HSE run on Ta6V2Pd (Immm) finished: formation energy = -0.12 eV per atom
DD-RSH-CAM run on SSeSnZn (P63mc, No. 186) finished: calculated band gap = 1.33 eV
WC run on ordered Mg0.6Hg0.4S0.2Te0.8 (R3m, No. 160), +2% uniaxial strain along [1-100] finished: energy relative to the unstrained cell = 1.527 meV/atom, uniaxial stress, positive in tension = 0.799 GPa
MACE-MPA-0 (machine-learned potential) run on Al2Ni3Rh3 (Pmmm, No. 47) finished: bulk modulus = 195 GPa
r²SCAN run on Cu4Fr3Rb (Pmmm, No. 47), -0.5% biaxial strain in the (001) plane finished: volume = 39.7 Å³ per atom
r²SCAN run on F5K (I41/amd, No. 141) (remark: doubtful) finished: hole mass (harmonic mean over directions) = 0.540 m_e
WC run on ordered In0.5Al0.25Ga0.25P0.5As0.5 (Cmm2, No. 35) (remark: doubtful: it includes the strain energy of another functional's geometry) finished: energy relative to the P2 order = 0.062 meV/atom
HSE06+D3(BJ) run on ordered ZrBr2.5Cl0.5 (Amm2, No. 38) finished: formation energy = -1.80 eV per atom
BLYP run on AgBiSn (F-43m, No. 216) finished: volume = 30.7 Å³ per atom
HSE run on Ag2MnSb2Se6 (C2/m, No. 12) finished: net magnetic moment = 0.41 μB per atom
LAK run on Cs3OsS4 (I4/mmm, No. 139) finished: density of states within about 0.2 eV of the Fermi level = 0.578 states/eV per atom, spin polarisation near the Fermi level = 72.59 %, largest spin moment on one atom = 1.148 μB
GGA-PBEsol run on Cr2N5Nb2W (Imm2, No. 44) finished: net magnetic moment = 0.45 μB per atom
r2SCAN+rVV10 run on ordered WVS0.5Te3.5 (P3m1, No. 156) finished: volume = 24.8 Å³ per atom
DD-r2SCANH run on Mg4PbSiO8 (P3m1) finished: calculated band gap = 5.07 eV
r2SCAN+SOC run on BaGe2Rh3 (P6/mmm, No. 191) finished: calculated band gap = 0.00 eV
GGA-PBEsol run on BrCs2F6Fe (I4/mmm, No. 139), spins alternating (110) planes finished: largest spin moment on one atom = 4.046 μB, energy relative to the ferromagnetic start = -1.90 meV per Fe atom
r2SCAN+D3(BJ) run on CdI6Mg2 (C2/m, No. 12) (remark: doubtful) finished: hole mass (harmonic mean over directions) = 0.758 m_e
r2SCANh run on HgTe6Zn5 (P1, No. 1) finished: calculated smallest direct gap = 1.088 eV, median energy of the optical transitions = 4.046 eV
r2SCAN+rVV10 run on CoCs2FSSe (Cm, No. 8), +2% uniaxial strain along [11-20] finished: volume = 23.0 Å³ per atom
GGA-PBEsol run on Sr2RuFeS6 (C2/m) finished: density of states within about 0.2 eV of the Fermi level = 0.885 states/eV per atom, spin polarisation near the Fermi level = -19.88 %, largest spin moment on one atom = 2.429 μB
MACE-MPA-0 (machine-learned potential) run on Hf2N3W2 (Imm2, No. 44) finished: formation energy = -0.88 eV per atom
rVV10 run on C2H3AuClN (P21/m, No. 11), at 1 GPa finished: volume = 13.1 Å³ per atom
LDA run on Mn3FePt4 (P4/mmm) (remark: not the ground state; doubtful: the cell isn't fully relaxed) finished: calculated band gap = 0.00 eV
GFN1-xTB (tight binding) run on ordered WS0.5Se1.5 (P3m1, No. 156) finished: volume = 18.3 Å³ per atom
TPSSh run on ordered Cd0.5Mg0.5O (Cmc21, No. 36) finished: calculated smallest direct gap = 1.456 eV
GGA-PBEsol run on LaN2OTa (Fmmm, No. 69), +1.5% biaxial strain in the (001) plane, other dimensions held finished: hole mass (harmonic mean over directions) = 0.301 m_e, energy relative to the unstrained cell = 8.438 meV/atom, mean in-plane stress, positive in tension = 7.006 GPa
PET-MAD-S 1.6 (machine-learned potential) run on AgPd2Zn (Fm-3m), started as Fm-3m finished: formation energy = -0.33 eV per atom
r2SCAN+D3(BJ) run on HgBr2 (mercury dibromide) (Cmc21, No. 36), at 3 GPa finished: lattice constant a = 3.963 Å, lattice constant c = 11.85 Å, density = 7.425 g/cm³, mean distance to the nearest neighbour = 2.793 Å, shortest distance from Br to its first shell of neighbours = 2.792 Å, longest distance from Br to its first shell of neighbours = 2.794 Å [measured: HgBr2 (Cmc21): a = 4.628, b = 6.802, c = 12.476 Å (diffraction, on the paper's own axes); HgBr2 (Cmc21) at ambient pressure: density 6.05 g/cm³ (298 K)]
PET-OMat-S (machine-learned potential) run on InNi2 (Pnma, No. 62) finished: lowest optical phonon at the zone centre (negative if imaginary) = 65.82 cm⁻¹
PET-OMAD-S (machine-learned potential) run on Au2Nb3V (P-1, No. 2) finished: transverse speed of sound in a polycrystal = 1.926 km/s, elastic Debye temperature = 254.4 K
HSE06+D3 run on SiTe (silicon monotelluride) (C2, No. 5), -0.5% uniaxial strain along [100] finished: longest distance from Te to its first shell of neighbours = 2.523 Å, mean transverse strain = 0.157 %
r2SCAN+rVV10 run on HfZrRuCo (F-43m) finished: density of states within about 0.2 eV of the Fermi level = 0.410 states/eV per atom, mean Fermi velocity = 4.538 10⁵ m/s, spin polarisation near the Fermi level = 56.15 %, largest spin moment on one atom = 1.435 μB